With DFT-r2SCAN, we obtain for HfGeO4 (P-4m2, no. 115) a lattice parameter a of 3.414 angstrom, a unit-cell parameter c of 5.391 angstrom, a calculated density of 8.329 g cm⁻³ and a mean distance to the closest neighbouring atom of 1.931 angstrom.

Calculations on Li2Ti3NbO8 (P4_332, no. 212) with DFT-r2SCAN yield a lattice parameter a of 8.469 angstrom, a calculated density of 4.138 g cm⁻³ and a mean distance to the closest neighbouring atom of 2.005 angstrom.

Calculations on CrB-type ScSi (Cmcm, no. 63) (+3% equibiaxial strain in (100)) with DFT-r2SCAN yield a lattice parameter a of 3.922 angstrom, a b-axis lattice constant of 10.20 angstrom, a unit-cell parameter c of 3.771 angstrom, a calculated density of 3.216 g cm⁻³, a mean distance to the closest neighbouring atom of 2.638 angstrom and a minimum first-shell coordination distance d_min of Sc of 2.790 angstrom. Measurements on ScSi (Cmcm) find a = 3.988, b = 9.882, c = 3.659 Å (powder, experimental cell quoted from ICSD 42946, on the paper's own axes). Measurements on unstrained ScSi (CrB type, Cmcm) find a density of 3.36 g/cm³.

With r2SCAN+rVV10, we obtain for MnBr3 (R-3, no. 148) (ferromagnetically ordered) a lattice parameter a of 6.425 angstrom, a unit-cell parameter c of 18.15 angstrom, a calculated density of 4.524 g cm⁻³ and a mean distance to the closest neighbouring atom of 2.542 angstrom.

Calculations on Zr3Hf2TiGe2P (Amm2) (Amm2 order with 67% unlike pairs) with DFT-r2SCAN yield a lattice parameter a of 3.753 angstrom, a b-axis lattice constant of 12.47 angstrom, a unit-cell parameter c of 7.160 angstrom, a calculated density of 8.472 g cm⁻³ and a mean distance to the closest neighbouring atom of 2.693 angstrom.

Calculations on Sc3FeS6 (R-3, no. 148) (ferromagnetically ordered) with DFT-PBEsol yield a lattice parameter a of 10.20 angstrom, a unit-cell parameter c of 12.62 angstrom, a calculated density of 3.357 g cm⁻³ and a mean distance to the closest neighbouring atom of 2.353 angstrom.

With r2SCAN+D3(BJ), we obtain for Sb6SeS5 (P1, no. 1) a lattice parameter a of 5.590 angstrom, a b-axis lattice constant of 7.522 angstrom, a unit-cell parameter c of 8.618 angstrom, a calculated density of 4.933 g cm⁻³, a mean distance to the closest neighbouring atom of 2.529 angstrom and a minimum first-shell coordination distance d_min of Se of 2.646 angstrom.

With DFT-r2SCAN, we obtain for monoclinic Pt3Si (-1.5% equibiaxial strain in (001)) a lattice parameter a of 7.563 angstrom, a b-axis lattice constant of 7.742 angstrom, a unit-cell parameter c of 5.407 angstrom, a calculated density of 17.27 g cm⁻³, a mean distance to the closest neighbouring atom of 2.379 angstrom and a minimum first-shell coordination distance d_min of Pt of 2.338 angstrom. As measured, Pt3Si (C2/m) has a = 7.724, b = 7.767, c = 5.39 Å (on the paper's own axes). As measured, unstrained Pt3Si (α, low-temperature, GePt3 type, C2/m) has a density of 17.56 g/cm³.

Calculations on Sc2CuAgO4 (C2/m) (at 4.5 GPa) with DFT-r2SCAN yield a lattice parameter a of 24.24 angstrom, a b-axis lattice constant of 3.181 angstrom, a unit-cell parameter c of 5.492 angstrom, a calculated density of 5.225 g cm⁻³, a mean distance to the closest neighbouring atom of 1.967 angstrom and a minimum first-shell coordination distance d_min of Cu of 1.847 angstrom.

Calculations on Pr2Zr2O5S2 (I4/mmm, no. 139) with DFT-PBEsol yield a lattice parameter a of 3.963 angstrom, a unit-cell parameter c of 23.86 angstrom, a calculated density of 5.392 g cm⁻³, a mean distance to the closest neighbouring atom of 2.270 angstrom, a minimum first-shell coordination distance d_min of S of 2.884 angstrom and a maximum distance from S to its first-shell neighbors of 3.493 angstrom.

With r2SCAN+rVV10, we obtain for MoSn2S5Se (Cm, no. 8) a lattice parameter a of 13.18 angstrom, a b-axis lattice constant of 3.555 angstrom, a unit-cell parameter c of 8.870 angstrom, a calculated density of 4.701 g cm⁻³, a mean distance to the closest neighbouring atom of 2.473 angstrom and a lattice parameter β (conventional cell) of 103.2 degrees.

Calculations on Ta2Cr (I4/mmm, no. 139) with DFT-r2SCAN yield a lattice parameter a of 3.123 angstrom, a unit-cell parameter c of 9.728 angstrom, a calculated density of 14.48 g cm⁻³, a mean distance to the closest neighbouring atom of 2.670 angstrom, a minimum first-shell coordination distance d_min of Ta of 2.670 angstrom and a maximum distance from Ta to its first-shell neighbors of 3.363 angstrom.

With DFT-r2SCAN, we obtain for Pd2In3 (P-3m1, no. 164) a lattice parameter a of 4.560 angstrom, a unit-cell parameter c of 5.569 angstrom, a calculated density of 9.227 g cm⁻³ and a mean distance to the closest neighbouring atom of 2.759 angstrom. When it is measured, a = 4.537, c = 5.508 Å.

With DFT-r2SCAN, we obtain for Sc2Ni2Ge3 (Cmcm, no. 63) (-0.5% equibiaxial strain in (001)) a lattice parameter a of 3.915 angstrom, a b-axis lattice constant of 16.95 angstrom, a unit-cell parameter c of 6.586 angstrom, a calculated density of 6.464 g cm⁻³, a mean distance to the closest neighbouring atom of 2.474 angstrom and a minimum first-shell coordination distance d_min of Ni of 2.338 angstrom.

Calculations on Ba2Re2Rh2As3P (C2) (at 4.5 GPa) with DFT-r2SCAN yield a lattice parameter a of 5.798 angstrom, a b-axis lattice constant of 12.18 angstrom, a unit-cell parameter c of 5.804 angstrom, a calculated density of 8.986 g cm⁻³, a mean distance to the closest neighbouring atom of 2.562 angstrom and an average distance from the Re site to its 4 nearest neighbors of 2.405 angstrom.

With r2SCAN+D3(BJ), we obtain for C4H8N2OS (P2_1/c, no. 14) (under 2 GPa pressure) a lattice parameter a of 3.891 angstrom, a b-axis lattice constant of 15.26 angstrom, a unit-cell parameter c of 9.355 angstrom, a calculated density of 1.638 g cm⁻³, a mean distance to the closest neighbouring atom of 1.136 angstrom and a minimum first-shell coordination distance d_min of H of 1.010 angstrom. Experiment gives C4H8N2OS (P21/c) a = 5.079, b = 14.342 Å (single crystal, 298 K, single-crystal X-ray diffraction, on the paper's own axes).

With DFT-HSE06, we obtain for palmierite-type Ba3Nb2O8 (R-3m, no. 166) (under 3 GPa pressure) a lattice parameter a of 5.978 angstrom, a unit-cell parameter c of 21.13 angstrom, a calculated density of 5.529 g cm⁻³, a mean distance to the closest neighbouring atom of 2.009 angstrom, a minimum first-shell coordination distance d_min of Nb of 1.821 angstrom and a maximum distance from Nb to its first-shell neighbors of 1.836 angstrom. Experimentally, Ba3Nb2O8 (R-3m) at ambient pressure has a = 6.048, c = 21.289 Å (diffraction).

Calculations on Ti3ZrBi2P2 (P-6m2) (P3m1 order with 23% unlike pairs) with DFT-r2SCAN (remark: doubtful: a label or description may not fit the structure that was computed) yield a lattice parameter a of 3.726 angstrom and a unit-cell parameter c of 26.08 angstrom.

With DFT-r2SCAN, we obtain for OsRhPtNi (Pmmm) a lattice parameter a of 3.746 angstrom, a b-axis lattice constant of 3.783 angstrom, a unit-cell parameter c of 3.808 angstrom, a calculated density of 16.83 g cm⁻³, a mean distance to the closest neighbouring atom of 2.662 angstrom and a minimum first-shell coordination distance d_min of Ni of 2.662 angstrom.

Calculations on Co8NiIr (P3m1, no. 156) with DFT-PBEsol yield a lattice parameter a of 2.519 angstrom, a unit-cell parameter c of 19.87 angstrom, a calculated density of 10.98 g cm⁻³ and a mean distance to the closest neighbouring atom of 2.429 angstrom.

Calculations on GeSiC2 (R3m, no. 160) with r2SCAN+rVV10 yield a lattice parameter a of 3.148 angstrom, a unit-cell parameter c of 16.15 angstrom, a calculated density of 4.481 g cm⁻³ and a mean distance to the closest neighbouring atom of 1.772 angstrom.

Calculations on Zn2STe (R3m) with DFT-r2SCAN yield a lattice parameter a of 4.073 angstrom, a unit-cell parameter c of 39.96 angstrom, a calculated density of 5.040 g cm⁻³ and a mean distance to the closest neighbouring atom of 2.435 angstrom.

With DFT-r2SCAN, we obtain for Fe4Si3Ge3 (C222, no. 21) a lattice parameter a of 7.603 angstrom, a b-axis lattice constant of 7.640 angstrom, a unit-cell parameter c of 8.633 angstrom, a calculated density of 6.961 g cm⁻³, a mean distance to the closest neighbouring atom of 2.255 angstrom and a minimum first-shell coordination distance d_min of Fe of 2.231 angstrom.

With DFT-r2SCAN, we obtain for SrLa2Cu3Ag3 (P-62m, no. 189) (uniaxially strained by +1.6% along [11-20]) a lattice parameter a of 7.822 angstrom, a unit-cell parameter c of 3.915 angstrom, a calculated density of 6.952 g cm⁻³, a mean distance to the closest neighbouring atom of 2.810 angstrom, a minimum first-shell coordination distance d_min of La of 3.228 angstrom and a maximum distance from La to its first-shell neighbors of 3.306 angstrom.